Compound & Space group & System & Functional & Remark & Result & measured \\
\hline
body-centered cubic columbium & - & - & PBE & - & volume 18.1 Å³ per atom & volume 18.56 Å³/atom (diffraction) \\
SbVTe$_{4}$ & - & ultrathin sheet, uniaxial strain of +3% in the sheet plane, transverse to the shortest primitive vector & PBE & - & transverse strain in the plane -1.447 % & - \\
FeZnO$_{2}$ & C2/m, No. 12 & using the FeNiO$_{2}$ cell parameters & PBEsol & - & net magnetic moment 0.00 μB per atom & - \\
ZnSn$_{2}$CdO$_{4}$ & Cm, No. 8 & using the ZnSn$_{2}$GeO$_{4}$ cell parameters & PBE & - & mean electron effective mass 0.24 electron masses & - \\
Li$_{3}$SrAlTe$_{4}$ & P$\bar{4}$3m, No. 215 & - & SevenNet-0+D3(BJ) (machine-learned potential) & - & bulk modulus 26 GPa & - \\
KLiNb$_{2}$O$_{6}$ & R3m, No. 160 & +0.8% (0001) biaxial strain & r2SCAN & doubtful & hole mass (harmonic mean over directions) 2.150 m_e & - \\
RbLaS2 & R-3m & - & PBEsol & - & lowest optical phonon at the zone centre (negative if imaginary) 69.01 cm⁻¹; mean electronic relative permittivity 4.826; long-wavelength refractive index (mean over directions) 2.197; birefringence (extraordinary less ordinary index) -0.273 & - \\
platinum digermanide (PtGe$_{2}$) & Pnnm, No. 58 & +1% (001) biaxial strain & PET-MAD-S 1.6 (machine-learned potential) & - & energy relative to the unstrained cell 2.022 meV/atom; mean in-plane stress, positive in tension 1.810 GPa & - \\
MgCd$_{4}$Zn$_{3}$O$_{8}$ & Pm, No. 6 & uniaxially strained by -1.2% along [001] & PBEsol & doubtful: the gap is so narrow that the bands may be inverted & hole mass (harmonic mean over directions) 0.211 m_e & - \\
Sr2RuSnO6 & I4/m & - & MACE-MPA-0 (machine-learned potential) & not the ground state & lowest optical phonon at the zone centre (negative if imaginary) -70.84 cm⁻¹ & - \\
As & Cmce & - & r2SCAN & - & density of states within about 0.2 eV of the Fermi level 0.056 states/eV per atom & - \\
NaFeVO4 & Cmcm & - & PBE+U & - & formation energy -2.15 eV per atom & - \\
germanium carbide (GeC) & - & ultrathin sheet, -0.8% uniaxial strain along the shortest lattice vector & revPBE+D3(BJ) & - & electron affinity 2.53 eV & - \\
MnAu & Pm$\bar{3}$m, No. 221 & using the MnPd cell parameters & PBE & - & net magnetic moment 0.00 μB per atom & - \\
ZrSn$_{3}$S$_{6}$Te$_{2}$ & Cm, No. 8 & +2.4% (001) biaxial strain & PBE & - & longest distance from Zr to its first shell of neighbours 2.594 Å; strain normal to the (001) plane -0.926 % & - \\
MnPd$_{2}$Li & Fm$\bar{3}$m, No. 225 & using the MnPd$_{2}$Sb cell parameters & PBE+D2 & - & density of states within about 0.2 eV of the Fermi level 0.297 states/eV per atom; spin polarisation near the Fermi level -10.86 %; largest spin moment on one atom 4.096 μB & - \\
In2GaAlSb4 & Pmm2 & +1.5% uniaxial strain along [010] & PET-MAD-S 1.6 (machine-learned potential) & - & volume 32.2 Å³ per atom & - \\
GeSi$_{2}$O$_{6}$ & C222, No. 21 & +1.6% (001) biaxial strain & PET-MAD-S 1.6 (machine-learned potential) & - & volume 14.7 Å³ per atom & - \\
CsRbI8 & Pc & -1% biaxial strain in the (001) plane & revPBE+D3(BJ) & - & calculated band gap 1.72 eV & - \\
SnGeSi & P3m1, No. 156 & - & PBE & doubtful: it includes the strain energy of another functional's geometry & formation energy 0.13 eV per atom & - \\
ZrSn$_{3}$S$_{8}$ & C2/m, No. 12 & uniaxially strained by +0.5% along [010] & optB88-vdW & - & energy relative to the unstrained cell 0.202 meV/atom; uniaxial stress, positive in tension 0.541 GPa & - \\
Au$_{2}$Cu$_{2}$InSn & I4mm, No. 107 & +3.38% shear deformation between [110] and [001] & PBE+D3(BJ) & - & calculated band gap 0.00 eV & - \\
indium orthotantalate (InTaO$_{4}$) & Cmc2$_{1}$, No. 36 & - & SevenNet-l3i5 (machine-learned potential) & - & formation energy -2.23 eV per atom & - \\
YScIn2N4 & Pmm2 & +0.8% uniaxial strain along [100] & PBE & - & energy relative to the unstrained cell 0.678 meV/atom; uniaxial stress, positive in tension 2.237 GPa & - \\
WNiSi & Amm2 & +3% shear strain between [010] and [100] & PBE & - & mean distance to the nearest neighbour 2.416 Å; shortest distance from W to its first shell of neighbours 2.648 Å; longest distance from W to its first shell of neighbours 2.991 Å & - \\
AlB$_{2}$P$_{3}$ & Cmc2$_{1}$, No. 36 & at p = 16 GPa & PBE & - & density of states within about 0.4 eV of the Fermi level 0.080 states/eV per atom & - \\
stannic sulfide (SnS$_{2}$) & - & ultrathin sheet & PBE & - & lowest optical phonon at the zone centre (negative if imaginary) 188.3 cm⁻¹ & - \\
stannic selenide (SnSe$_{2}$) & - & ultrathin sheet & HSE06 & - & calculated band gap 1.45 eV & - \\
InGa3P3As & Cm & - & PBE & - & calculated band gap 0.74 eV & - \\
WMoS$_{4}$ & - & ultrathin sheet, +1.6% uniaxial strain along the shortest lattice vector & Stillinger-Weber (force field) & without LO-TO splitting & highest zone-center phonon frequency 499 cm⁻¹ & - \\
ZnAl & R$\bar{3}$m, No. 166 & (0001) in-plane biaxial strain of +3%, no out-of-plane cell relaxation & PET-OMAD-S (machine-learned potential) & without LO-TO splitting & highest zone-center phonon frequency 276 cm⁻¹ & - \\
TiSi$_{2}$C$_{3}$ & Cmc2$_{1}$, No. 36 & - & PBEsol & - & transverse speed of sound in a polycrystal 5.193 km/s; elastic Debye temperature 774.2 K & - \\